Calculated properties

1. YF3 (Pmmn, orthorhombic): r2SCAN meta-GGA volume 12 Å³/atom [expt.: YF3 (Pnma): volume = 11.96 Å³/atom (diffraction)]
2. MgAu2F12 (P-4m2), at 0.5 GPa: rev-vdW-DF2 volume 15 Å³/atom